Computed values

Within WC, hexagonal close-packed Ru (at p = 2 GPa) (remark: without LO-TO splitting) is found to have a highest phonon wavenumber at q = 0 (without LO–TO splitting) of 275 cm⁻¹.
Within PBEsol, NiVTe4 (space group P21/m) (+1.2% uniaxial strain along [010]) is found to have a unit-cell parameter a of 6.108 Å, a cell length b of 3.626 Å, a cell length c of 12.93 Å, a ρ_calc of 7.199 g/cc, a mean nearest-neighbour (NN) spacing of 2.563 Å and a distance from tellurium to the closest atom in its first coordination shell of 2.532 Å.
Within SevenNet-l3i5 (machine-learned potential), t-ZrO₂ (remark: without LO-TO splitting) is found to have a highest phonon wavenumber at q = 0 (without LO–TO splitting) of 637 cm⁻¹. Experimentally, it has a highest zone-centre phonon of 648 cm⁻¹ (tetragonal, powder, Raman spectroscopy).
Co3PdSi4 (space group R3) (+0.5% uniaxial strain along [0001]) was studied in r²SCAN, where its electronic density of states near the Fermi level (within about 0.2 eV) equals 0.412 states/eV per atom, its strain energy equals 0.255 meV/atom and its uniaxial stress (+ tensile, − compressive) equals 1.323 GPa.
Li₂NbAsO₆ (space group R3) was studied in PBEsol (remark: doubtful), where its hole effective mass (harmonic mean over directions) equals 2.790 mₑ.
Within rVV10, α-GeSe (space group Pnma) (biaxially strained by +2% in the (100) plane) is found to have a theoretical Eg^dir of 0.948 eV. Experimentally, unstrained GeSe (orthorhombic layered, Pnma) has a smallest direct gap of 1.21 eV (300 K, photoreflectance).
ZrAg (space group R-3m) was studied in PET-OMat-S (machine-learned potential), where its Debye temperature derived from elastic moduli equals 182.2 K.
Within PBEsol, Sr₂Au₂SiGe (space group Pmm2) is found to have an average volume per atom of 24.2 Å³/atom.